AlIn3P2As2 (R3m); DFT (PBEsol); volume: 25.4 Å³/atom
MgTa2O6 (P42/mnm), +1.5% biaxial strain in the (001) plane; optB88-vdW; calculated band gap: 2.90 eV [lab value: MgTa2O6 (P42/mnm): optical gap = 4.28 eV (at an unstated temperature, from the absorption edge in transmission, on a single crystal)]
α-gallium oxide; MS1; calculated smallest direct gap: 3.395 eV [lab value: smallest direct gap = 5.3 eV (α (corundum))]
Al2GaN3 (P-3m1); HSE06 hybrid DFT; calculated band gap: 4.31 eV [lab value: Al2GaN3 (alloy, P63mc): band gap = 4.87 eV (film, optical transmittance and reflectance)]
RuCu (P4/nmm); r2SCAN meta-GGA; resistivity times mean free path, ρλ (in the basal plane): 5.104 10⁻¹⁶ Ω m²; resistivity times mean free path, ρλ (along c): 11.29 10⁻¹⁶ Ω m²
Au2Ti (I4/mmm), ε_biax = +1.2% in the (100) plane; r2SCAN meta-GGA; volume: 16.9 Å³/atom [lab value: unstrained Au2Ti (I4/mmm): volume = 16.74 Å³/atom (diffraction)]
AlCo4Si3 (Im-3m); PET-OMat-S (machine-learned potential); formation energy: -0.49 eV/atom
CaPdSn (P4/nmm); SevenNet-l3i5 (machine-learned potential); shear modulus (Hill average): 11.45 GPa; Young's modulus (Hill average): 31.37 GPa; elastic constant C11: 60.05 GPa; elastic constant C12: 20.95 GPa; elastic constant C13: 34.68 GPa; elastic constant C33: 68.05 GPa